DFT results

## BaPt₄Cd (F-43m, no. 216), biaxially strained by +2% in the (001) plane
LDA results
softest optical mode frequency at q = 0 (negative if unstable): 61.19 1/cm

## SrCaO₂ (R-3m, no. 166)
r2SCAN results
calculated E_g^dir: 4.100 eV

## Ca₄AsSbO (I4mm, no. 107)
PBEsol results
softest optical mode frequency at q = 0 (negative if unstable): 87.61 1/cm

## SnPbGe₂Si₂ (P-1, no. 2)
PBEsol results
isotropic shear modulus μ (Hill approximation): 32.12 GPa
polycrystalline Young's modulus (Hill): 81.24 GPa
highest Γ-point phonon frequency of the simulation cell: 409.7 1/cm
excess enthalpy over a mechanical mixture of C2/m SnGeSi and C2/m PbGeSi: 5.251 meV per atom
Hill-averaged Poisson ratio: 0.265
longitudinal wave velocity of the polycrystalline aggregate: 4.231 km/s

## ScCuIn (F-43m, no. 216), using the ScZnIn cell parameters
HSE06 results
calculated energy gap: 0.00 eV

## Rb₃CO₃F (P6₃/m, no. 176)
r2SCAN results
electron effective mass m*: 0.56 m_e

## SbTe (I4/mmm, no. 139)
PBEsol+SOC results
electronic density of states near the Fermi level (within about 0.2 eV): 0.422 states/eV per atom
Fermi-surface average of v_F: 10.50 10⁵ m/s

## HfZr₃V₄N₄ (I4mm, no. 107)
r2SCAN results
D_calc: 7.783 g/cm³
mean nearest-neighbour (NN) spacing: 2.120 Å
cell length a: 4.555 Å
c lattice constant: 14.64 Å
average first-shell bond length around the V site: 2.044 Å

## RbScSnBr₆ (P312, no. 149)
LDA results
remark: doubtful
direction-averaged hole mass m_h (harmonic mean): 4.644 m_e

## body-centered cubic molybdenum, biaxially strained by -0.8% in the (111) plane
PBEsol results
resistivity ρ at 300 K: 5.1 μΩ·cm
experimental value: unstrained Mo (Im-3m): resistivity = 5 μΩ cm

## ZrAgGa2 (P4/mmm)
r2SCAN+SOC results
volume per atom: 17.5 Å³/atom

## CuAg₂Sn (C2/m, no. 12)
SOGGA results
volume per atom: 16.6 Å³/atom

## CaCu3B (P4mm)
HSE06 results
electronic density of states near the Fermi level (within about 0.2 eV): 0.177 states/eV per atom

## KNaSnPbBr₆ (R3, no. 146)
PET-OMat-S (machine-learned potential) results
volume per atom: 36.9 Å³/atom

## Co₂FeSi (Fm-3m, no. 225), +2.25% (001) biaxial strain, out-of-plane dimension fixed
r2SCAN+SOC results
electronic density of states near the Fermi level (within about 0.2 eV): 0.165 states/eV per atom
largest on-site spin moment: 3.123 μB
largest absolute orbital contribution to an atom's magnetic moment: 0.039 μB
experimental value: unstrained Co2FeSi (L2_1 full Heusler, Fm-3m): ordered moment = 2.6 μB (for Fe, 300 K, XMCD at L2)

## In3Al2GaSb6 (P31m), +1.5% biaxial strain in the (0001) plane, other dimensions held
LDA results
E(ε) − E(0): 5.204 meV per atom
average in-plane normal stress (+ tensile, − compressive): 1.728 GPa

## AgHg2InSe3S (Cm)
r2SCAN results
highest Γ-point phonon frequency of the simulation cell: 286.4 1/cm
excess enthalpy over a mechanical mixture of I-42m AgHg₂InS₄ and I-42m AgHg₂InSe₄: 1.568 meV per atom

## V3Mo2 (R-3m), at 3 GPa
AM05 results
calculated energy gap: 0.00 eV

## Ag₂CaSnSe₄ (I-42m, no. 121)
HISS results
volume per atom: 29.4 Å³/atom

## Si3Ge7 (R3m), -1% biaxial strain in the (0001) plane
PBEsol results
remark: without LO-TO splitting
ω_max(Γ): 479 1/cm

## Ta₂NbWRu₂ (Cmmm, no. 65), +3% [001] uniaxial strain, lateral dimensions fixed
HSE06 results
calculated energy gap: 0.00 eV

## B₃P₂Sb (P3m1, no. 156), biaxially strained by +1.5% in the (0001) plane
MGGAC results
calculated E_g^dir: 1.977 eV

## CaMgFe₄O₆ (C2/m, no. 12)
PBEsol results
D_calc: 5.269 g/cm³
mean nearest-neighbour (NN) spacing: 2.075 Å
cell length a: 5.275 Å
b: 9.214 Å
c lattice constant: 5.265 Å
lattice angle β of the conventional cell: 109.0 °

## AlBP₂ (P3m1, no. 156), under 3 GPa
r2SCAN results
volume per atom: 15.5 Å³/atom

## MgTlO₆I (P312, no. 149), under 8 GPa
LDA results
remark: without LO-TO splitting
ω_max(Γ): 738 1/cm

## PdAu (R-3m, no. 166)
PBEsol results
phonon-limited basal-plane resistivity at room temperature: 3.942 μΩ·cm
phonon-limited electrical resistivity ρ_c at room temperature: 3.266 μΩ·cm
electron-phonon interaction constant lambda: 0.139
electronic mean free path at room temperature: 33.36 nm
experimental value: PdAu (alloy, Fm-3m): resistivity = 23.53 μΩ cm (293 K, recommended value from a critical evaluation of measurements)

## ScHfRuNi (F-43m, no. 216)
MACE-MPA-0 (machine-learned potential) results
remark: without LO-TO splitting
ω_max(Γ): 226 1/cm

## barium fluorosilicate (Fm-3m, no. 225), biaxially strained by +3% in the (001) plane
r2SCAN+D3(BJ) results
softest optical mode frequency at q = 0 (negative if unstable): 28.01 1/cm
orientationally averaged electronic relative permittivity ε_r,∞: 1.719
direction-averaged n(0): 1.311
optical birefringence (extraordinary minus ordinary): 0.006

## WC-type NbN (P-6m2), +2.4% shear strain between [11-20] and [0001]
HSE06 results
softest optical mode frequency at q = 0 (negative if unstable): 525.0 1/cm

## SrCa2NAs (P4/mmm)
mBEEF results
electron effective mass m*: 0.24 m_e

## rutile SnO2 (P42/mnm)
HSE06 results
calculated energy gap: 2.79 eV
experimental value: band gap = 3.6 eV (n-type)

## TaAl (P4/nmm), on the lattice of WAl
r2SCAN+SOC results
electronic density of states near the Fermi level (within about 0.2 eV): 0.688 states/eV per atom
Fermi-surface average of v_F: 4.502 10⁵ m/s